DD-r2SCANH gives Al4SiC4 (Pmmn) a calculated VBM–CBM gap of 2.21 eV. Measurements on Al4SiC4 (hexagonal wurtzite-type Al4SiC4, P63mc) find a band gap of 2.5 eV (phase modulated spectroscopic ellipsometry).
HSE06+D3 predicts that ScGeSe3 (R-3) has a calculated smallest direct gap of 1.92 eV, a bandgap calculated with spin–orbit coupling (SOC) of 1.62 eV, a mass density of 5.02 g/cc and an energy above the lowest-energy combination of other phases of 13 meV atom⁻¹.
HSE06 gives Mg6Zn14MoTe3O32 (C2) a bandgap calculated with spin–orbit coupling (SOC) of 3.30 eV, a mass density of 5.47 g/cc and an energy above the lowest-energy combination of other phases of 36 meV atom⁻¹.
r2SCAN predicts that V2W3O12 (Pbcn) has a modulus of rigidity of 31 GPa and a Young's modulus E of 75 GPa.
r2SCAN gives Ba2Sr4La3W6N18 (Immm) an incompressibility of 146 GPa.
rev-vdW-DF2 gives BiSeI (P-3m1) an enthalpy of formation of -0.43 eV atom⁻¹. As measured, BiSeI (Pnma) has a formation enthalpy of -27.2 kcal/mol, or -0.393 eV/atom (vapour pressure measurement).
r2SCAN predicts that a (112) slab of ordered BeGe0.5Si0.5N2 (I-4) (remark: may be polar) has a surface energy of 3.11 J m⁻².
r2SCAN+rVV10 predicts that Pd4Pt2Au3Bi (P4mm) (remark: the magnetic order is undecided) has a magnetic moment per atom of 0.05 Bohr magnetons per atom.
r2SCAN predicts that a (121) slab of CaReB4 (Pbam) (remark: may be polar) has a surface energy of 2.51 J m⁻².
r2SCAN gives a (11-20) slab of LaScO3 (P63/mmc) a surface energy of 0.95 J m⁻².
HSE06 predicts that InGeO2N (C2/m) has an average volume per atom of 12.0 Å^3/atom.
r2SCAN predicts that Cs2Hf2O5 (C2/m) has an enthalpy of formation of -3.03 eV atom⁻¹.
r2SCAN gives Ba7HgTe7 (P4/nmm) an enthalpy of formation of -1.96 eV atom⁻¹.
r2SCAN+rVV10 predicts that CoCd3 (I4/mmm) has a magnetic moment per atom of 0.00 Bohr magnetons per atom.
r2SCAN gives Mo13Sb2 (I4/mmm) a calculated VBM–CBM gap of 0.00 eV.
r2SCAN gives the (111) surface of K8SiTe3F6 (Pm-3m) a depth of the valence band maximum below the vacuum level in semilocal DFT of 3.74 eV and an electron affinity (semilocal DFT) of 0.92 eV.
r2SCAN+U gives Ba3NiTa2O9 (P-3m1) an average volume per atom of 13.6 Å^3/atom. Measurements on it find a volume of 13.53 Å³/atom (diffraction).
r2SCAN gives the (100) surface of Hf3Sn7O20 (P2/m) a surface energy of 1.46 J m⁻².
r2SCAN predicts that Sr4Te3 (R-3m) has a mass density of 4.16 g/cc, an energy above the lowest-energy combination of other phases of 58 meV atom⁻¹, an E_coh per atom of 3.69 eV atom⁻¹ and an electronic density of states at the Fermi level N(EF) of 0.21 per eV per atom.
a learned potential, on a structure that the potential relaxed and DFT didn't predicts that K2La2O3 (R-3m) has a MLIP-relaxed volume (no DFT relaxation) of 22.06 Å^3/atom, a ΔEf with both energy and relaxation from an ML potential instead of DFT of -2.439 eV atom⁻¹ and a machine-learned force field energy above the hull of competing phases (MLFF-optimised geometry, not optimised by DFT) of 239 meV atom⁻¹.
r2SCAN predicts that Va_{O}[0] in LaMnTi2O6 (Pmn21) (O-rich growth conditions) has a formation enthalpy of 5.88 eV.
r2SCAN gives Ti4WGe5Sb5 (P4/n) a mass density of 8.02 g/cc, an energy above the lowest-energy combination of other phases of 26 meV atom⁻¹, an E_coh per atom of 4.26 eV atom⁻¹ and an electronic density of states at the Fermi level N(EF) of 0.34 per eV per atom.
r2SCAN with the RPA's correction gives Va_{Pd}[0] in TaNiPd2 (I4/mmm) a formation energy of a neutral Pd vacancy including the random phase approximation correction of 2.63 eV.
r2SCAN predicts that Sr2LuCu4O8 (Cmmm) has a max. atomic moment of 0.46 μ_B, a magnetisation μ0M of 0.00 T, a magnitude of the spin polarisation P at the Fermi energy of 0.00 % and an energy change from FM to the most stable non-FM ordering of -31 meV per magnetic atom.